Simulation summary

Calculations on monoclinic strontium zirconium ruthenium oxide Sr₂ZrRuO₆ [C2/m, No. 12] with MACE-MPA-0 (machine-learned potential) yield an enthalpy of formation of -2.67 eV per atom.

In the lab, AlN (F-43m) shows a highest zone-centre phonon of 646 cm⁻¹ (film, infrared spectroscopic ellipsometry). Calculations on layered hexagonal AlN (+0.75% (10-10) biaxial strain) with GGA-PBE (remark: without LO-TO splitting) yield a top zone-centre optical mode of 675 cm⁻¹.

With SCAN, we obtain for orthorhombic NbSiC₂ [Ima2, No. 46] (remark: doubtful: it includes the strain energy of another functional's geometry) an enthalpy of formation of 0.11 eV per atom.

With r2SCAN meta-GGA, we obtain for orthorhombic hafnium tungsten titanium nitride Hf₂WTi₂N₅ [Imm2, No. 44] a density of states N(E) averaged over approximately EF ± 0.2 eV of 0.443 states/eV per atom.

With HSE06@PBE, we obtain for monoclinic GaAl₂BP₄ [Pm, No. 6] (-2% (001) biaxial strain) a calculated energy band gap of 1.55 eV.

Calculations on δ′-NbN [P63/mmc] with rVV10 yield a lowest optical phonon frequency at Γ (imaginary shown as negative) of 164.8 cm⁻¹.

In the lab, ZnO (P63mc) shows a band gap of 3.37 eV (300 K). With PBE0@PBE, we obtain for wurtzite ZnO [P63mc] a calculated energy band gap of 3.29 eV.

Calculations on BNbO4 [I41/amd] with SevenNet-l3i5 (machine-learned potential) yield a lowest optical phonon frequency at Γ (imaginary shown as negative) of 141.9 cm⁻¹.